DFT results

Compound; Symmetry; System; Theory; Result; experiment
Ti2GaP; No. 166; -; DFT (LDA); "density of states within about 0.2 eV of the Fermi level 0.628 states/eV per atom; mean Fermi velocity 2.357 10⁵ m/s"; -
KCdCl2Br; P4/mmm; -; DFT-r2SCAN; volume 30 Å³ per atom; -
ordered KCuSe0.25S0.75; No. 44; +2.4% biaxial strain parallel to (010); DFT-HSE06; "lattice constant a 4.150 Å; lattice constant b 18.86 Å; lattice constant c 7.197 Å; density 3.455 g/cm³; mean distance to the nearest neighbour 2.692 Å; shortest distance from Cu to its first shell of neighbours 2.307 Å"; -
MgO; No. 225; -; DFT-HSE06; theoretical band gap 6.6 eV; band gap 7.83 eV (rock salt)